[DFT-PBE] A15 Mo3Si, biaxially strained by -1% in the (110) plane: cell volume per atom = 14.6 Å³ per atom; vs experiment: unstrained Mo3Si (Pm-3n): volume = 14.61 Å³/atom (diffraction)
[DFT (LDA)] hexagonal SbTaC2 in P6_3mc (remark: doubtful: it relaxed to a cell whose proportions differ from the given one's by over 8%): cell volume per atom = 17.5 Å³ per atom
[PET-MAD-S 1.6 (machine-learned potential)] trigonal GaAlBN3 in P3m1, 5 GPa: cell volume per atom = 9.0 Å³ per atom
[RPBE] tetragonal ordered HgS0.8Se0.2 in I-4m2: cell volume per atom = 29.4 Å³ per atom
[DFT-PBEsol] Li2ScTa in Pmm2, +0.75% uniaxial strain along [100]: cell volume per atom = 18.7 Å³ per atom
[PET-OMAD-S (machine-learned potential)] orthorhombic AuCu2Sn in Pmmn: cell volume per atom = 15.4 Å³ per atom
[PBE+U] triclinic Sb4CoNi3O12 in P-1: cell volume per atom = 11.9 Å³ per atom
[DFT-PBEsol] cubic Sc2Ge2O7 in Fd-3m, biaxially strained by +0.8% in the (111) plane: cell volume per atom = 10.2 Å³ per atom